Pb4(BO3)2(SO4) in P21/c by r2SCANh -> lattice constant a 6.982 Å, b 15.880 Å, c 9.553 Å, β 109.63 deg
NbPt3 in P21/m by optB86b-vdW -> lattice constant a 4.902 Å, b 5.573 Å, c 9.344 Å, β 100.69 deg [experiment: b = 5.537 Å (on the paper's own axes)]
GdCd₄O(BO₃)₃ in Cm by r2SCANh -> lattice constant a 7.917 Å, b 15.676 Å, c 3.523 Å, β 100.15 deg
RbBO₂ in R-3c by rev-vdW-DF2 -> lattice constant a 13.223 Å, c 7.604 Å [experiment: a = 13.157, c = 7.743 Å (293 K)]
LuNi₂B₂C in I4/mmm by vdW-DF-cx -> lattice constant a 3.440 Å, c 10.513 Å [experiment: a = 3.464, c = 10.631 Å (diffraction)]
SmPd2Al3 in P6/mmm by DFT-PBEsol -> lattice constant a 5.383 Å, c 4.187 Å [experiment: a = 5.397, c = 4.199 Å (single crystal, 20 K, single-crystal neutron diffraction)]
rock-salt CsF in Fm-3m by revPBE+D3 -> lattice constant a 6.153 Å [experiment: a = 6.02 Å (293 K)]
Cs in Fm-3m by DFT-HSE06 -> lattice constant a 7.850 Å
rhodochrosite (MnCO₃) by revPBE -> lattice constant a 4.848 Å, c 16.151 Å [experiment: a = 4.777, c = 15.664 Å (rhodochrosite)]
θ-Fe₄Al₁₃ by r2SCAN+D3 -> lattice constant a 15.264 Å, b 7.967 Å, c 12.286 Å, β 107.74 deg [experiment: a = 15.495, b = 8.084, c = 12.491 Å (monoclinic, powder XRD, on the paper's own axes)]
YB6 in Pm-3m by r2SCAN0 -> lattice constant a 4.077 Å [experiment: a = 4.113 Å (cubic, CsCl type)]
rock-salt ThN in Fm-3m by r2SCAN+D4 -> lattice constant a 5.157 Å [experiment: a = 5.159 Å (NaCl type, 298 K, melted, up to 1.2% oxygen impurity, Debye-Scherrer X-ray diffraction)]
triclinic CuWO₄ in P-1 by r2SCAN+D4 -> lattice constant a 4.689 Å, b 4.863 Å, c 5.841 Å, unit cell angle ∠(b, c) 87.92 deg, β 82.61 deg, γ 87.28 deg [experiment: a = 4.709, b = 5.845, c = 4.884 Å (triclinic cuproscheelite, powder x-ray diffraction, on the paper's own axes)]
Al₂SiO₄(OH)₂ in Pnma by BEEF-vdW -> lattice constant a 9.053 Å, b 8.650 Å, c 4.724 Å
Ca2InNbO6 in P21/c by HSE06+D3 -> lattice constant a 5.456 Å, b 5.671 Å, c 9.564 Å, β 124.97 deg
rock-salt RbI in Fm-3m by RPBE -> lattice constant a 7.752 Å [experiment: a = 7.342 Å (fcc, 298 K)]
ulexite (NaCaB₅O₆(OH)₆·5H₂O) by HSE06+D3 -> lattice constant a 6.579 Å, b 8.680 Å, c 12.701 Å, unit cell angle ∠(b, c) 105.21 deg, β 90.46 deg, γ 108.69 deg
beta-Ga₂O₃ by DFT-r2SCAN -> lattice constant a 12.257 Å, b 3.039 Å, c 5.808 Å, β 103.80 deg [experiment: a = 4.982, c = 13.433 Å (298 K, on the paper's own axes)]
tetragonal BiOI in P4/nmm by DFT-HSE06 -> lattice constant a 3.985 Å, c 10.047 Å [experiment: a = 3.99, c = 9.21 Å (powder, 295 K, X-ray diffraction)]
Ru2VSi in Fm-3m by AM05 -> lattice constant a 5.860 Å
Ag3PO4 in P-43n by revTPSS -> lattice constant a 6.011 Å [experiment: a = 6.01 Å (H2_1, diffraction)]
NdPt₂ in Fd-3m by MS2 -> lattice constant a 7.678 Å [experiment: a = 7.694 Å (C15 Cu2Mg type)]
Co2FeGa in Fm-3m by revPBE+D3 -> lattice constant a 5.648 Å [experiment: a = 5.737 Å]
D023 HfAl₃ by MS2 -> lattice constant a 3.966 Å, c 17.038 Å [experiment: a = 3.99, c = 17.15 Å (X-ray diffraction)]
β-GaS in P63/mmc by B3LYP (remark: it relaxed far from the starting structure) -> lattice constant a 3.673 Å, c 22.362 Å [experiment: a = 3.587 Å (GaS type)]
YCu2 in Imma by r2SCANh -> lattice constant a 4.249 Å, b 6.790 Å, c 7.383 Å [experiment: a = 4.308, b = 6.891, c = 7.303 Å (diffraction, on the paper's own axes)]
bixbyite In2O3 in Ia-3 by optB86b-vdW -> lattice constant a 10.212 Å [experiment: a = 10.118 Å (bcc cubic)]
A15 Ti3Ir in Pm-3n by revPBE -> lattice constant a 5.043 Å [experiment: a = 5 Å (A15)]
CuAlTe2 in I-42d by DFT-PBE -> lattice constant a 6.095 Å, c 12.097 Å [experiment: a = 5.976, c = 11.8 Å (chalcopyrite, 298 K)]
α-K₂Hg₃Sn₂S₈ by r2SCAN0 -> lattice constant a 19.725 Å, b 9.987 Å, c 8.554 Å [experiment: a = 19.563, b = 9.853, c = 8.467 Å (single crystal, single-crystal X-ray diffraction, on the paper's own axes)]
Fe₂B₂O₅ in P-1 by r2SCAN+D4 -> lattice constant a 3.229 Å, b 6.121 Å, c 9.297 Å, unit cell angle ∠(b, c) 104.10 deg, β 90.10 deg, γ 91.68 deg [experiment: a = 3.239, b = 6.168, c = 9.387 Å (single crystal, single-crystal X-ray diffraction, on the paper's own axes)]
Fe2As in P4/nmm by r2SCAN+rVV10 -> lattice constant a 3.810 Å, c 5.697 Å [experiment: a = 3.634, c = 5.985 Å (Cu2Sb type)]